crystal	symmetry	system	theory	volume [Å³/atom]	expt.
Co3Fe4	R-3m, rhombohedral	2.5 GPa	MACE-MPA-0 (machine-learned potential)	11.5	-
fluorite-type CoSi2	Fm-3m	+2% biaxial strain in the (001) plane	PW91	13.2	unstrained CoSi2 (Fm-3m): volume 12.87 Å³/atom (diffraction)
cuprite cuprous oxide	-	-	LDA	12.1	volume 12.97 Å³/atom (diffraction)
CdMgO6Zn4	P3m1, trigonal	uniaxial strain ε = +0.5% along [1-100]	PBEsol	12.5	-
PbSeTeZn	Fmmm, orthorhombic	6 GPa	PBEsol	22.4	-
HfMo2N6W3	C2/m, monoclinic	-	LDA	10.0	-
NbNiSi	F-43m, cubic	-	AM05	14.7	-
4H-Ag	P63/mmc	started as P63/mmc	revPBE	18.4	volume 18.04 Å³/atom (diffraction)